Task: estimate the DFT-PBEsol result for barium strontium niobium oxide (Ba3SrNb2O9) (P-3m1) (-1.2% (0001) biaxial strain) (remark: without LO-TO splitting).
Answer: highest-frequency Γ mode without LO–TO splitting 825 cm-1

Q: What does DFT-r2SCAN give for BaSi4O9 (C2) (remark: without LO-TO splitting)?
A: The highest-frequency Γ mode without LO–TO splitting is 1036 cm-1.

Q: What does SOGGA give for KLiZnTe2 (I-4m2) (remark: without LO-TO splitting)?
A: The highest-frequency Γ mode without LO–TO splitting is 353 cm-1.

Task: estimate the DFT-r2SCAN result for La4Mg3Ga (R-3m) (+3% uniaxial strain along [1-100]) (remark: without LO-TO splitting).
Answer: highest-frequency Γ mode without LO–TO splitting 202 cm-1

Q: What does DFT-PBEsol give for titanium carbide (Ti4C) (I4_1/amd) (remark: without LO-TO splitting)?
A: The highest-frequency Γ mode without LO–TO splitting is 570 cm-1.

Q: What does DFT-r2SCAN give for matlockite-type BaFCl (remark: without LO-TO splitting)?
A: The highest-frequency Γ mode without LO–TO splitting is 284 cm-1.

Q: What does SevenNet-0 (machine-learned potential) give for TlBi2O4F (C2/m) (remark: without LO-TO splitting)?
A: The highest-frequency Γ mode without LO–TO splitting is 472 cm-1.

Task: estimate the SevenNet-0 (machine-learned potential) result for barium copper gold oxide (Ba2CuAuO4) (P4/mmm) (remark: without LO-TO splitting).
Answer: highest-frequency Γ mode without LO–TO splitting 545 cm-1

Task: estimate the DFT-PBEsol result for HgAu2SiTe4 (I-42m) (remark: without LO-TO splitting).
Answer: highest-frequency Γ mode without LO–TO splitting 323 cm-1

Q: What does PET-OMat-S (machine-learned potential) give for the La-Pt-Cu compound LaPtCu2 (R3m) (remark: without LO-TO splitting)?
A: The highest-frequency Γ mode without LO–TO splitting is 209 cm-1.

Q: What does DFT-r2SCAN give for SnZn4SSe4 (R3m) (remark: without LO-TO splitting)?
A: The highest-frequency Γ mode without LO–TO splitting is 286 cm-1.

Task: estimate the PET-MAD-S 1.6 (machine-learned potential) result for ZrAg5Sb (P4/mmm) (remark: without LO-TO splitting).
Answer: highest-frequency Γ mode without LO–TO splitting 160 cm-1

Task: estimate the DFT (LDA) result for titanium zinc nitride (Ti2ZnN) (P6_3/mmc) (+2% (0001) biaxial strain) (remark: without LO-TO splitting).
Answer: highest-frequency Γ mode without LO–TO splitting 630 cm-1

Task: estimate the SevenNet-0 (machine-learned potential) result for NaRhF6 (R-3) (-1.6% biaxial strain in the (0001) plane) (remark: doubtful: it relaxed to a cell whose proportions differ from the given one's by over 8%; without LO-TO splitting).
Answer: highest-frequency Γ mode without LO–TO splitting 601 cm-1

Task: estimate the DFT-PBEsol result for Ba2LuPO6 (Fm-3m) (remark: without LO-TO splitting).
Answer: highest-frequency Γ mode without LO–TO splitting 753 cm-1

Task: estimate the SevenNet-0 (machine-learned potential) result for Co2WSi6 (C222) (remark: without LO-TO splitting).
Answer: highest-frequency Γ mode without LO–TO splitting 444 cm-1

Task: estimate the DFT-r2SCAN result for Ta2NbRu (P4/mmm) (-0.75% biaxial strain in the (100) plane) (remark: without LO-TO splitting).
Answer: highest-frequency Γ mode without LO–TO splitting 258 cm-1

Task: estimate the DFT-PBEsol result for zinc diphosphide (ZnP2) (Pna2_1) (remark: without LO-TO splitting).
Answer: highest-frequency Γ mode without LO–TO splitting 468 cm-1

Q: What does DFT-r2SCAN give for ZnCdGeO4 (Imma) (remark: without LO-TO splitting)?
A: The highest-frequency Γ mode without LO–TO splitting is 646 cm-1.

Q: What does PET-OMAD-S (machine-learned potential) give for the Sr-Pt-Al compound SrPtAl (P-62m) (remark: without LO-TO splitting)?
A: The highest-frequency Γ mode without LO–TO splitting is 314 cm-1.

Experimentally, PbO2 (P42/mnm) at ambient pressure has a highest zone-centre phonon of 653 cm⁻¹ (Raman).
Task: estimate the SevenNet-0 (machine-learned potential) result for plumbic oxide (PbO2) (C2/m) (pressure: 3 GPa) (remark: without LO-TO splitting).
Answer: highest-frequency Γ mode without LO–TO splitting 594 cm-1

Task: estimate the r2SCAN+D3(BJ)-ATM result for TlCaO6Cl (P312) (remark: without LO-TO splitting).
Answer: highest-frequency Γ mode without LO–TO splitting 671 cm-1

Task: estimate the DFT-r2SCAN result for the Pd-Cd-In compound Pd9CdIn2 (P-3m1) (remark: without LO-TO splitting).
Answer: highest-frequency Γ mode without LO–TO splitting 196 cm-1

Q: What does DFT-HSE06 give for Ti4IrCu (P4/mmm) (remark: without LO-TO splitting)?
A: The highest-frequency Γ mode without LO–TO splitting is 362 cm-1.

Q: What does DFT-r2SCAN give for mercury zinc sulfide (HgZnS2) (P3m1) (remark: without LO-TO splitting)?
A: The highest-frequency Γ mode without LO–TO splitting is 335 cm-1.

Task: estimate the MACE-MPA-0 (machine-learned potential) result for K2Na2MgZn3P4 (Fmm2) (+1% uniaxial strain along [100]) (remark: without LO-TO splitting).
Answer: highest-frequency Γ mode without LO–TO splitting 311 cm-1

Q: What does MACE-MPA-0 (machine-learned potential) give for Ti3GaC (Cmcm) (-1.6% uniaxial strain along [001]) (remark: without LO-TO splitting)?
A: The highest-frequency Γ mode without LO–TO splitting is 502 cm-1.

As measured, unstrained Sr2VO4 (I4/mmm) has a highest zone-centre phonon of 605 cm⁻¹ (polycrystal, 280 K, Lorentz fit to infrared reflectivity).
Task: estimate the DFT-r2SCAN result for alpha-Sr2VO4 (I4/mmm) (+2.4% biaxial strain in the (100) plane, other dimensions held) (remark: without LO-TO splitting).
Answer: highest-frequency Γ mode without LO–TO splitting 542 cm-1

Q: What does DFT-HSE06 give for Cr3N (P6322) (remark: without LO-TO splitting)?
A: The highest-frequency Γ mode without LO–TO splitting is 677 cm-1.

Task: estimate the DFT-r2SCAN result for zinc silicon diarsenide (ZnSiAs2) (R3m) (pressure: 6 GPa) (remark: without LO-TO splitting).
Answer: highest-frequency Γ mode without LO–TO splitting 470 cm-1

Task: estimate the DFT-r2SCAN result for Lu2Pd2PBiO2 (P4mm) (remark: without LO-TO splitting).
Answer: highest-frequency Γ mode without LO–TO splitting 545 cm-1

Q: What does DFT-PBEsol give for K2MgPbTe4 (I-42m) (remark: without LO-TO splitting)?
A: The highest-frequency Γ mode without LO–TO splitting is 234 cm-1.